First-principles data

Co3V2 (I4/mmm), at 16 GPa
functional: r²SCAN+rVV10
mean atomic volume: 11 Å^3/atom

AsBi3Ga2In2 (Pmm2)
functional: GGA-PBEsol
mean atomic volume: 32 Å^3/atom

SrOsIrSe6 (P312)
functional: OFR2
mean atomic volume: 23 Å^3/atom

L12 AlNi3, (110) in-plane biaxial strain of +2.4%
functional: SOGGA
mean atomic volume: 11 Å^3/atom

SnSi7 (R3)
functional: GFN1-xTB (tight binding)
mean atomic volume: 21 Å^3/atom

GaNaS2 (P-3m1)
functional: GGA-PBEsol
mean atomic volume: 18 Å^3/atom

BaRh (P63/mmc)
functional: MACE-MPA-0 (machine-learned potential)
mean atomic volume: 31 Å^3/atom

Al6SbAs5 (Cm)
functional: BEEF-vdW
mean atomic volume: 26 Å^3/atom

AgHfZr (P4/nmm)
functional: HSE
mean atomic volume: 21 Å^3/atom

ordered Ga0.25Al0.75P0.25As0.75 (Cm)
functional: GGA-PBEsol
mean atomic volume: 22 Å^3/atom

LiBaAs (P-6m2)
functional: PET-OMAD-S (machine-learned potential)
mean atomic volume: 26 Å^3/atom

CuIr2Ti (P4/mmm)
functional: PET-OMAD-S (machine-learned potential)
mean atomic volume: 13 Å^3/atom

MgSc2HfN4 (P2/m)
functional: GGA-PBEsol
mean atomic volume: 11 Å^3/atom

Y2ScRh3Ni3In3 (Imm2), +0.5% biaxial strain in the (010) plane
functional: r²SCAN
mean atomic volume: 17 Å^3/atom

Al3IrMg2 (R-3m)
functional: LAK
mean atomic volume: 17 Å^3/atom

M'-LuO4Ta (P2/c)
functional: LDA
mean atomic volume: 11 Å^3/atom
experimental value: volume = 11.92 Å³/atom (diffraction)